Calculated properties

ordered InAs0.875P0.125 (space group F-43m), V_In, 16e Wyckoff site, (x, y, z) = (0.13, 0.13, 0.13) | r2SCAN+rVV10 with HSE06 band edges | transition level ε(+1/+3) measured from the VBM 0.06 eV | transition level ε(+1/+3) measured down from the CBM 0.47 eV
Ti3AtCl7 (space group P1) | r2SCAN+U+rVV10 | average partial charge on titanium by Bader partitioning 1.75 e | average partial charge on astatine by Bader partitioning -0.42 e | average partial charge on chlorine by Bader partitioning -0.69 e
Li on Ga2AsSb(001) | r2SCAN with HSE06 band edges (remark: this method failed a lab check: a barrier's change between two contacts on one III–V crystal; this method failed a lab check: a barrier's change between two nitrides or other such compounds on Si or Ge) | n-type Schottky barrier -0.38 eV
SnS2 (tin(IV) sulfide) (space group R-3m) | r2SCAN+rVV10 and r2SCAN | hole polaron effective mass 1.8 m0
orthorhombic Bi2SiO5(100)/orthorhombic SrBi2Ta2O9(100) heterojunction | r2SCAN+rVV10 with HSE06 band edges (remark: this method missed its lab check) | CBO (Bi2SiO5 − SrBi2Ta2O9) 0.10 eV
TaSr6O8 (space group Fm-3m) | r²SCAN | formation energy per atom -3.00 eV atom⁻¹
RhNiFeTi (space group Pmmm) | r2SCAN+SOC | magneto-crystalline anisotropy energy density K_MCA 0.20 MJ/m³ | magnetocrystalline anisotropy energy 0.063 meV per magnetic atom | μ₀H_K 0.80 T | magnetic hardness parameter 0.81 | theoretical limit of the magnetic energy product (BH)_max 76 kJ/m³
HgTlKSe2 (space group Pccm) | r2SCAN+rVV10 | mercury electric field gradient (Vzz) -74.0 ×10²¹ V/m² | asymmetry parameter of the electric field gradient at Hg 0.04 | size of the Hg NMR quadrupolar coupling CQ 692 MHz | highest NQR transition frequency for Hg 346 MHz
AuCu2Rh (space group P4/mmm) | r²SCAN | gold electric field gradient (Vzz) -13.2 ×10²¹ V/m² | asymmetry parameter of the electric field gradient at Au 0.00 | size of the Au NMR quadrupolar coupling CQ 174 MHz | highest NQR transition frequency for Au 87.1 MHz
tetragonal NbAs(001)/fcc Co(100) | r2SCAN+rVV10 (remark: the work of separation and contact potential missed their lab checks) | separation work 3.28 J m-2 | shortest film–substrate distance 2.38 angstrom | contact potential difference Φ(NbAs) − Φ(Co) 0.04 eV
ScAuSrTe3 (space group Pnma) | r2SCAN+rVV10 | gold electric field gradient (Vzz) -5.92 ×10²¹ V/m² | asymmetry parameter of the electric field gradient at Au 0.00
InScO3 (space group R-3), Cl_O | r2SCAN with HSE06 band edges | number of singly occupied orbitals in the -1 charge state 0.00
SnCo4S8 (space group F-43m) | r²SCAN | Fröhlich polaron coupling constant for holes 0.144 | binding energy of the hole polaron 4.6 meV | hole polaron effective mass 3.4 m0
Ba6Rh2Pd (space group P-31m) | r²SCAN | palladium electric field gradient (Vzz) 0.43 ×10²¹ V/m² | asymmetry parameter of the electric field gradient at Pd 0.32 | size of the Pd NMR quadrupolar coupling CQ 6.82 MHz | highest NQR transition frequency for Pd 2.01 MHz
VCrFeGa (space group F-43m) | r²SCAN | Ga 4s orbital occupancy per atom 1.2 | occupied Ga 4s band center relative to the Fermi level -7.82 eV | Ga 4p orbital occupancy per atom 2.8 | occupied Ga 4p band center relative to the Fermi level -3.66 eV
Na2CN2 (sodium cyanamide) (space group C2/m), at a temperature of 300 K | r²SCAN | a-axis κph within one 100 nm crystallite 5.8 W m⁻¹ K⁻¹ | phonon thermal conductivity in the b direction inside one 100 nm grain 6.0 W m⁻¹ K⁻¹ | grain-interior phonon thermal conductivity parallel to c at 100 nm grain size 4.7 W m⁻¹ K⁻¹
Ga2Co2CaB (space group P4/mmm) | r2SCAN+SOC | magneto-crystalline anisotropy energy density K_MCA 0.25 MJ/m³ | magnetocrystalline anisotropy energy 0.066 meV per magnetic atom
GaPt2La (space group P63/mmc) | r²SCAN | platinum electric field gradient (Vzz) 17.9 ×10²¹ V/m² | asymmetry parameter of the electric field gradient at Pt 0.00
VScTe2O8 (space group P21/c), Te_Sc, under the most favorable growth conditions for the defect | r2SCAN+rVV10 with HSE06 band edges (remark: further charges may be stable) | ΔHf (EF = E_VBM + Eg/2) 0.51 eV
Cu3KS2 (space group C2/m), based on the r2SCAN crystal structure | G0W0 from r2SCAN, plus r2SCAN's shift by spin-orbit coupling | computed bandgap energy 1.53 eV; vs lab value: band gap = 1.46 eV (powder, UV-vis absorption)
In3IrCa (space group Pnma) | r²SCAN | iridium electric field gradient (Vzz) -4.93 ×10²¹ V/m² | asymmetry parameter of the electric field gradient at Ir 0.67
MnSiB (space group P21/m) | r²SCAN (remark: The state that began with all its spins parallel has lost its moments, and lies 3.5 meV per spin above this order in r2SCAN, which is far less than parallel spins do in the model. So its spins don't follow the model, and none of these values can be relied on) | mean spins by Hirshfeld partitioning (Mn) 0.64 μB
TiO2(101) [P42/mnm]/orthorhombic PbBr2(001) heterojunction | r2SCAN+rVV10 with HSE06 band edges (remark: this method missed its lab check) | CBO (TiO2 − PbBr2) -0.38 eV
InPd2Sr (space group R-3m) | r²SCAN | daylight transmittance of a 10 nm film 43 %